DFT results

* orthorhombic LaPt in Cmcm, orthorhombic: vdW-DF2 cell volume per atom 28.3 Å3/atom
* α-Fe2O3: PBE+D3 spin magnetic moment of Fe 3.28 Bohr magnetons; vs lab value: ordered moment = 4.9 μB (α, for Fe, 4.2 K)
* cubic Laves phase LaPt2: r²SCAN0 lattice parameter along the a axis 7.786 Å; vs lab value: a = 7.755 Å (diffraction)
* hexagonal LuMnO3 in P63cm, hexagonal: vdW-DF2 orientation-averaged shear modulus G 72.0 GPa, Young's modulus of a randomly oriented polycrystal 186 GPa, Poisson's ratio of a randomly oriented polycrystal 0.295, elastic stiffness c11 211 GPa, elastic stiffness c12 100 GPa, elastic stiffness c13 115 GPa
* orthorhombic I: DFT-r2SCAN lattice parameter along the a axis 7.744 Å, b-axis lattice constant 4.635 Å, cell length c 9.857 Å; vs lab value: a = 7.265, c = 9.791 Å (on the paper's own axes)
* delafossite LaCuO2 in R-3m: r²SCAN+D4 (remark: the highest polar mode's) Γ-point TO mode frequency 623 cm⁻¹
* orthorhombic CaMgSi in Pnma, orthorhombic: DFT-r2SCAN lattice parameter along the a axis 7.473 Å, b-axis lattice constant 4.426 Å, cell length c 8.272 Å; vs lab value: a = 7.482, b = 4.432, c = 8.313 Å (on the paper's own axes)
* full-Heusler Ru2TiGe: DFT-HSE06 lattice parameter along the a axis 6.013 Å; vs lab value: a = 6.034 Å (polycrystal, 300 K, powder X-ray diffraction)
* 3R-CuInO2: RPBE (remark: the highest polar mode's) Γ-point TO mode frequency 554 cm⁻¹
* spinel CuRh2S4 in Fd-3m, cubic: AM05 cell volume per atom 16.4 Å3/atom; vs lab value: volume = 16.76 Å³/atom (diffraction)
* ZnCr2O4 in Fd-3m: BEEF-vdW orientation-averaged shear modulus G 68.4 GPa, Young's modulus of a randomly oriented polycrystal 181 GPa, Poisson's ratio of a randomly oriented polycrystal 0.321, elastic stiffness c11 242 GPa, elastic stiffness c12 131 GPa, elastic stiffness c13 131 GPa
* alpha-Ta5Si3: optB86b-vdW cell volume per atom 15.8 Å3/atom; vs lab value: volume = 15.44 Å³/atom (diffraction)
* rock-salt RbF: PBE0 highest vibrational frequency at Γ including longitudinal-transverse optical splitting 263 cm⁻¹, νLO(Γ) 263 cm⁻¹; vs lab value: zone-centre LO phonon = 286 cm⁻¹ (infrared reflectivity oscillator fit)
* tetragonal Ba3Zr2S7 in P42/mnm, tetragonal, on the r2SCAN+rVV10 structure: B3LYP calculated VBM–CBM gap 2.03 eV; vs lab value: band gap = 1.28 eV (single crystal, 295 K, photoluminescence peak)
* Mn2SiO4 in Pnma: AM05 K0 120 GPa; vs lab value: bulk modulus = 129.8 GPa (single crystal, 295 K, Brillouin spectroscopy)
* rock-salt BaO in Fm-3m, cubic: DFT (LDA) E_form -2.83 eV atom⁻¹; vs lab value: formation enthalpy = -548.1 kJ/mol (cubic, 298 K)